Computed values

ScBiO3 (scandium bismuth oxide) in I4/mcm by PET-OMat-S (machine-learned potential) => volume per atom 15.5 A^3/atom; vs expt.: ScBiO3 (C2): volume = 13.73 Å³/atom (diffraction)
C15 NbCo2 in Fd-3m by PET-OMat-S (machine-learned potential) => volume per atom 12.6 A^3/atom; vs expt.: volume = 12.95 Å³/atom (diffraction)
Hg2SeTe in R3m by AM05 => volume per atom 32.4 A^3/atom
beta-NOTa in P21/c, ε_biax = -3% in the (001) plane by DFT-PBE => volume per atom 10.5 A^3/atom; vs expt.: unstrained NOTa (P21/c): volume = 10.66 Å³/atom (diffraction)